When unstrained CaZn2P2 (P-3m1) is measured, the volume is 19.31 Å³/atom (diffraction).
Q: What does BLYP give for CaZn2P2 (P-3m1) (-3% uniaxial strain along [0001])?
A: The volume is 19.8 Å³ per atom.

Q: What does GFN1-xTB (tight binding) give for InGa$_2$P$_2$As (P3m1)?
A: The volume is 23.7 Å³ per atom.

Measurements on BaS (Fm-3m) find a volume of 32.58 Å³/atom (diffraction).
Task: estimate the DFT-PBE result for rock-salt barium sulphide (Fm$\bar{3}$m).
Answer: volume 33.4 Å³ per atom

In experiments on SrF2 (Fm-3m), the volume is 15.54 Å³/atom (diffraction).
Task: estimate the DFT-PBEsol result for cubic strontium fluoride (Fm$\bar{3}$m).
Answer: volume 16.0 Å³ per atom

Experiment gives unstrained Li2Te (Fm-3m) a volume of 22.93 Å³/atom (diffraction).
Q: What does PBE+D3 give for antifluorite Li2Te (Fm-3m) (+2.4% uniaxial strain along [111]) (remark: doubtful)?
A: The volume is 17.2 Å³ per atom.

As measured, CaC2 (P-1) has a volume of 16.32 Å³/atom (diffraction).
Q: What does PW91 give for CaC2-I (I4/mmm)?
A: The volume is 16.1 Å³ per atom.

Q: What does MACE-MPA-0 (machine-learned potential) give for Nb$_2$CSn MAX phase?
A: The volume is 16.1 Å³ per atom.

Task: estimate the revTPSS result for Pb$_3$STe$_2$ (P$\bar{3}$m1).
Answer: volume 31.3 Å³ per atom

Experiment gives unstrained CdSe (P63mc) a volume of 28.05 Å³/atom (diffraction).
Q: What does DFT (LDA) give for zinc-blende cadmium selenide (F$\bar{4}$3m) (uniaxial [001] strain of -1.6%)?
A: The volume is 27.7 Å³ per atom.

Measurements on unstrained Mg2Si (Fm-3m) find a volume of 21.34 Å³/atom (diffraction).
Task: estimate the DFT-PBEsol result for cubic magnesium silicide (uniaxial [110] strain of -2.25%).
Answer: volume 20.8 Å³ per atom

As measured, LiGaGe (P63mc) has a volume of 17.07 Å³/atom (diffraction).
Task: estimate the MACE-MPA-0 (machine-learned potential) result for LiGaGe (P63mc).
Answer: volume 17.6 Å³ per atom

As measured, ScBO3 (R-3c) at ambient pressure has a volume of 9.93 Å³/atom (diffraction).
Q: What does DFT-r2SCAN give for calcite-type scandium borate (4.5 GPa)?
A: The volume is 9.8 Å³ per atom.

Task: estimate the PET-OMAD-S (machine-learned potential) result for W2Al3 (I4/mmm).
Answer: volume 15.3 Å³ per atom

When Ag (Fm-3m) at ambient pressure is measured, the volume is 16.87 Å³/atom (diffraction).
Task: estimate the DFT-PBEsol result for Ag (Fm-3m) (at 15 GPa).
Answer: volume 15.1 Å³ per atom

In experiments on ZnBr2 (I41/acd), the volume is 29.42 Å³/atom (diffraction).
Task: estimate the PBE+D3(BJ) result for zinc dibromide (R$\bar{3}$m).
Answer: volume 25.2 Å³ per atom

Task: estimate the DFT-r2SCAN result for gamma-TiAl (P4/mmm).
Answer: volume 16.1 Å³ per atom

Q: What does DFT-PBEsol give for TiNb2Ru3 (P4/mmm)?
A: The volume is 15.0 Å³ per atom.

When KI (Fm-3m) is measured, the volume is 44.09 Å³/atom (diffraction).
Task: estimate the DFT-PBEsol result for rock-salt potassium iodide.
Answer: volume 43.1 Å³ per atom

Q: What does PET-OMat-S (machine-learned potential) give for B$_2$NP (P3m1) (biaxial ε$_∥$ = -1.5%, (0001) plane)?
A: The volume is 8.6 Å³ per atom.

Q: What does DFT-PBE give for InAlO3 (R3m) (-1.2% biaxial strain in the (0001) plane)?
A: The volume is 11.1 Å³ per atom.

Q: What does revPBE give for MoVC$_2$ (P$\bar{3}$m1)?
A: The volume is 10.1 Å³ per atom.

Experiment gives NaSbF6 (Fm-3m) a volume of 17.13 Å³/atom (diffraction).
Q: What does TPSS give for NaSbF6 (Fm-3m)?
A: The volume is 18.9 Å³ per atom.

Q: What does DFT-r2SCAN give for HfMoN (P3m1)?
A: The volume is 13.7 Å³ per atom.

In experiments on Li2S (Fm-3m), the volume is 15.62 Å³/atom (diffraction).
Task: estimate the DFT-PBEsol result for cubic lithium sulphide.
Answer: volume 15.1 Å³ per atom